DFT results

Calculations on Nb6FeSn2 in P-62m with PET-OMat-S (machine-learned potential) yield a lowest optical phonon at the zone centre (negative if imaginary) of -75.39 cm⁻¹.

With GGA-PBEsol, we obtain for AlVO4 in I41/amd a lowest optical phonon at the zone centre (negative if imaginary) of 142.2 cm⁻¹, a mean electronic relative permittivity of 4.350, an onset of strong absorption (10 per μm) of 3.155 eV, a reflectance at 589 nm of 18.70 %, a refractive index at 589 nm of 2.524 and an extinction coefficient at 589 nm of 0.000.

With EAM (force field), we obtain for PtPdNi5 in Imm2 a lowest optical phonon at the zone centre (negative if imaginary) of 63.52 cm⁻¹.

Calculations on CO2 in P42/mnm (at 1 GPa) with r2SCAN+D3(BJ) yield a lowest optical phonon at the zone centre (negative if imaginary) of 118.3 cm⁻¹.

With HSE, we obtain for InAl2As2Sb in Cm a lowest optical phonon at the zone centre (negative if imaginary) of 64.89 cm⁻¹.

With MACE-MPA-0 (machine-learned potential), we obtain for OsInO4 in P21/c a lowest optical phonon at the zone centre (negative if imaginary) of 74.55 cm⁻¹.

With SevenNet-0 (machine-learned potential), we obtain for ordered PbGe2Se0.5Te2.5 in C2/m a lowest optical phonon at the zone centre (negative if imaginary) of -53.21 cm⁻¹.

Calculations on cubic SrTiO3 in Pm-3m with r²SCAN yield a lowest optical phonon at the zone centre (negative if imaginary) of -84.97 cm⁻¹, a mean electronic relative permittivity of 5.639, a long-wavelength refractive index (mean over directions) of 2.375 and a birefringence (extraordinary less ordinary index) of 0.000. Experiment gives it an electronic permittivity of 5.1 (cubic perovskite, single crystal, ellipsometry) and a refractive index of 2.41 (visible light). Experiment gives SrTiO3 (phase not stated) a size of the birefringence of 0.0024 (single crystal, fully 18O-substituted, approximate low-temperature maximum, under 1.40 kV/cm along [110], rotating analyzer).